DFT results

In experiments on unstrained Pb2O3 (P21/c), the volume is 15.28 Å³/atom (diffraction). Within DFT (PBEsol), Pb2O3 (Cmcm) (-2% uniaxial strain along [100]) is found to have a V/N of 15.0 A^3/atom.
WCo2Al (#225) was studied in MACE-MPA-0 (machine-learned potential), where its V/N equals 12.5 A^3/atom.
Within rev-vdW-DF2, B6N5P (R32) is found to have a m_h* (harmonic average over directions) of 0.464 mₑ.
VIrSi (F-43m) was studied in DFT-LDA, where its V/N equals 15.2 A^3/atom.
Ti3W4 (#69) (+1.6% uniaxial strain along [001]) was studied in DFT (PBE), where its maximum first-shell Ti–neighbour separation r_max equals 3.401 Å and its average transverse strain equals -0.491 %.
An isolated sheet of Bi3GaSe3Te3 (on the lattice of Bi3SbSe3Te3) was studied in hybrid DFT (HSE06), where its ionisation energy equals 5.89 eV.
Within DFT (PBEsol), Ir2Pd (#139) (+0.8% biaxial strain in the (001) plane) is found to have a cell parameter a of 2.742 Å, a lattice parameter c of 11.46 Å, a density ρ of 18.93 g/cm3, an average nearest-neighbor distance ⟨d_NN⟩ of 2.675 Å, a shortest Pd nearest-neighbour distance of 2.742 Å and a maximum first-shell Pd–neighbour separation r_max of 2.762 Å.
In2Ga3P5 (R3m) was studied in PET-OMat-S (machine-learned potential) (remark: without LO-TO splitting), where its highest Γ-point phonon frequency equals 367 cm^-1.